Calculated properties

- antiperovskite InSc3N: HSE06 E_form -1.23 eV per atom
- tetragonal CaC2 [I4/mmm, no. 139], P = 4 GPa: GW (G0W0@PBE) calculated band gap 2.65 eV
- rhombohedral OsLiCl6 [R-3, no. 148]: SevenNet-0 (machine-learned potential) atomic volume 23.4 Å³ per atom
- monoclinic Si5Te6 [C2/m, no. 12]: HSE06 calculated band gap 0.00 eV
- TiCo4Ir3 [I4/mmm], at 9 GPa: PBEsol electronic density of states near the Fermi level (within about 0.2 eV) 1.713 states/eV per atom, spin polarization near the Fermi level -40.59 %, largest single-site spin moment (m_max) 1.227 Bohr magnetons
- hexagonal Lu2AsTe [P-6m2, no. 187]: PBEsol atomic volume 24.4 Å³ per atom
- tetragonal Ru3Ti5 [P4/mmm, no. 123]: r2SCAN electronic density of states near the Fermi level (within about 0.2 eV) 0.678 states/eV per atom
- orthorhombic AlAsO4 [C2221, no. 20]: SevenNet-l3i5+D3(BJ) (machine-learned potential) E_form -1.97 eV per atom; vs expt.: AlAsO4 (P3121): formation enthalpy = -1431.1 kJ/mol (298.15 K)
- tetragonal AlTlAgLiS4 [I-4, no. 82]: PET-OMat-S (machine-learned potential) Hill shear modulus 18.15 GPa, Young's modulus (Voigt–Reuss–Hill average) 47.94 GPa, C11 59.37 GPa, C12 36.50 GPa, C13 37.40 GPa, C33 59.11 GPa
- tetragonal NiPt2Co2Fe5 [P4mm, no. 99], +1.2% biaxial strain parallel to (100): PBEsol electronic density of states near the Fermi level (within about 0.2 eV) 0.839 states/eV per atom, spin polarization near the Fermi level -57.50 %, largest single-site spin moment (m_max) 2.878 Bohr magnetons, strain energy per atom 3.886 meV atom⁻¹, ⟨σ∥⟩ (tension positive) 4.434 GPa
- Ag2ZnSnS2Te2 [P1]: PBEsol atomic volume 26.6 Å³ per atom
- trigonal Bi3Ga3Au4 [P3m1, no. 156], -1% biaxial strain parallel to (0001): HSE06 atomic volume 23.3 Å³ per atom
- tetragonal Sc4PTe4 [I4/m, no. 87]: PET-OMat-S (machine-learned potential) E_form -1.21 eV per atom
- hexagonal Ga2NiHf6 [P-62m, no. 189], uniaxial strain ∥ [0001]: -1.5%: PBEsol atomic volume 18.5 Å³ per atom
- Mg2Al [P21/m]: HSE06 electronic density of states near the Fermi level (within about 0.2 eV) 0.380 states/eV per atom, total-energy difference E − E_C2/c 9.05 meV atom⁻¹
- C10H6O6 [C2/c]: r²SCAN+D3(BJ) min. optical phonon freq. at Γ (imag. as negative) 51.50 cm^-1
- α-Fe2O3 [R-3c], +2.25% shear strain between [11-20] and [0001]: PBEsol electronic density of states near the Fermi level (within about 0.2 eV) 0.760 states/eV per atom, spin polarization near the Fermi level -97.39 %, largest single-site spin moment (m_max) 0.938 Bohr magnetons; vs expt.: unstrained Fe2O3 (α, R-3c): ordered moment = 4.9 μB (for Fe)
- orthorhombic PbH3F [Pnma, no. 62]: rVV10 bulk modulus 12 GPa
- NbAs [I41md], +2.25% shear strain between [001] and [110]: r2SCAN average nearest-neighbor distance 2.613 Å, shortest bond length from Nb to its first coordination sphere 2.613 Å, first-shell Nb bond distance (max.) 2.639 Å
- monoclinic Al2Ga2AgCu3Te8 [C2, no. 5], +1.6% equibiaxial strain in (001), other strain components zero: r2SCAN strain energy per atom 5.384 meV atom⁻¹, ⟨σ∥⟩ (tension positive) 1.883 GPa
- monoclinic SnPb5S6 [P2/m, no. 10]: HSE12s calculated band gap 0.41 eV
- cubic Mn3As [Pm-3n, no. 223]: HISS electronic density of states near the Fermi level (within about 0.2 eV) 0.517 states/eV per atom, spin polarization near the Fermi level -71.01 %, largest single-site spin moment (m_max) 3.450 Bohr magnetons
- tetragonal InU [P4/mmm, no. 123]: PBEsol (remark: doubtful) largest single-site spin moment (m_max) 1.424 Bohr magnetons
- cubic Cu3N [Pm-3m, no. 221], shear strain of +3.6% between the [001] and [110] directions: mBJ calculated minimum vertical band gap 0.840 eV; vs expt.: Cu3N (cubic anti-ReO3, Pm-3m): smallest direct gap = 1.68 eV (film, 300 K, FTIR transmission and reflection)
- Hf2Al2C3 [C2/m]: WC (remark: doubtful: it includes the strain energy of another functional's geometry) E_form -0.43 eV per atom
- Heusler MnCo2Si [Fm-3m], -2.4% biaxial strain in the (001) plane: TM atomic volume 10.6 Å³ per atom; vs expt.: unstrained MnCo2Si (Fm-3m): volume = 11.09 Å³/atom (diffraction)
- monoclinic Ru3ZrGe2Si2 [Pm, no. 6]: PBEsol min. optical phonon freq. at Γ (imag. as negative) 78.62 cm^-1
- tetragonal WGe2 [I4/mmm, no. 139], +2.4% biaxial strain parallel to (110): MS-PBEl electronic density of states near the Fermi level (within about 0.2 eV) 0.310 states/eV per atom, mean Fermi speed 4.561 10⁵ m/s
- monoclinic Ti3HfSi2Ge2 [Pm, no. 6]: PET-MAD-S 1.6 (machine-learned potential) min. optical phonon freq. at Γ (imag. as negative) 111.3 cm^-1
- monoclinic Al4SiS4 [Cc, no. 9]: r2SCAN E_form -0.42 eV per atom
- Sr2IrCoSi2 [P-4m2]: PBEsol+SOC electronic density of states near the Fermi level (within about 0.2 eV) 0.537 states/eV per atom
- rhombohedral AlIn2MnO6 [R3, no. 146]: AM05 electronic density of states near the Fermi level (within about 0.2 eV) 0.379 states/eV per atom, spin polarization near the Fermi level 100 %, largest single-site spin moment (m_max) 3.572 Bohr magnetons